DFT results

[LDA] TiV2N (P4/nmm): formation energy = -1.11 eV per atom
[PET-OMat-S (machine-learned potential)] Al7Zn2 (P-31m, #162): bulk modulus = 74 GPa
[MACE-MPA-0 (machine-learned potential)] GaAu2Mn (Fm-3m, #225): lowest optical phonon at the zone centre (negative if imaginary) = 76.04 cm⁻¹
[PET-OMat-S (machine-learned potential)] scheelite-type barium tungstate, shear strain of +3.6% between the [110] and [001] directions: energy relative to the unstrained cell = 1.691 meV/atom, shear stress = 0.836 GPa
[r2SCAN] ScBrI2 (P21/m, #11): static dielectric constant = 6.9
[r2SCAN] SrYAgSe3 (Cmcm): mean electron effective mass = 0.70 electron masses
[r2SCAN] CaCu2 (Imma): electron-phonon coupling constant λ = 0.206, electrons' mean free path at 300 K = 15.90 nm
[r2SCAN] AuCoP (P4/nmm): density = 11.38 g/cm³, mean distance to the nearest neighbour = 2.280 Å, lattice constant a = 3.891 Å, lattice constant c = 5.533 Å, mean distance from the Au site to its first shell of neighbours = 2.387 Å
[PBEsol+DMFT] Pd2Ta5 (I4/mmm, #139): largest lasting moment of a d shell in the paramagnet = 0.000 μB, largest instantaneous moment of a d shell = 0.803 μB, mass enhancement of the quasiparticles = 1.004
[vdW-DF-cx] Cu3Ni4 (R3, #146): density of states within about 0.2 eV of the Fermi level = 1.122 states/eV per atom, spin polarisation near the Fermi level = -50.45 %, largest spin moment on one atom = 0.352 μB
[PBEsol] AgPN2 (I-42d, #122), under 16 GPa pressure: lowest optical phonon at the zone centre (negative if imaginary) = 101.0 cm⁻¹, mean electronic relative permittivity = 6.171, long-wavelength refractive index (mean over directions) = 2.484, birefringence (extraordinary less ordinary index) = -0.081
[MACE-MPA-0 (machine-learned potential)] Zn2CdBeSe4 (R3m, #160): elastic constant C44 = 17.76 GPa, Poisson's ratio (Hill average) = 0.325, longitudinal speed of sound in a polycrystal = 4.155 km/s, transverse speed of sound in a polycrystal = 2.117 km/s, elastic Debye temperature = 246.3 K
[PBEsol] Ti2S (P63/mmc, #194), with the lattice vectors of Hf2S: density of states within about 0.2 eV of the Fermi level = 0.948 states/eV per atom
[MS2] Ga3MgBa (F222, #22): density of states within about 0.4 eV of the Fermi level = 0.348 states/eV per atom
[LDA] La2InGa3Al4 (Amm2): volume = 20.3 Å³ per atom
[r2SCAN+SOC] BaAg3Sn (Fmm2): theoretical band gap = 0.00 eV
[PBEsol] AlHgSeI (P3m1, #156), with the lattice vectors of HgAlTeI (remark: doubtful: it relaxed to a cell whose proportions differ from the given one's by over 8%): theoretical band gap = 0.60 eV
[GW (G0W0@HSE06)] SnGe3S4 (Pm, #6), +1.2% equibiaxial strain in (001): theoretical smallest direct gap = 2.095 eV [experimental value: Ge0.75Sn0.25S (Pnma): smallest direct gap = 1.43 eV (nanostructure, diffuse reflectance)]
[HSE06] Al2InSc2N5 (R3m, #160): volume = 10.3 Å³ per atom
[HSE06] ZnPd2CaSr (Imm2, #44): lowest optical phonon at the zone centre (negative if imaginary) = 86.20 cm⁻¹
[PET-OMat-S (machine-learned potential)] La2AsTe (P4/mmm, #123): elastic constant C44 = 17.14 GPa, Poisson's ratio (Hill average) = 0.285, longitudinal speed of sound in a polycrystal = 4.025 km/s, transverse speed of sound in a polycrystal = 2.208 km/s, elastic Debye temperature = 231.3 K
[v2-sregTM] CoGdSi3 (Fmm2, #42): net magnetic moment = 1.38 μB per atom
[r2SCAN+D3(BJ)] Zn3Cd3O2Te4 (Cm, #8): formation energy = -0.57 eV per atom
[PBEsol] CGe2Si5 (P3m1, #156), shear strain of +0.75% between the [11-20] and [1-100] directions: lowest optical phonon at the zone centre (negative if imaginary) = 68.68 cm⁻¹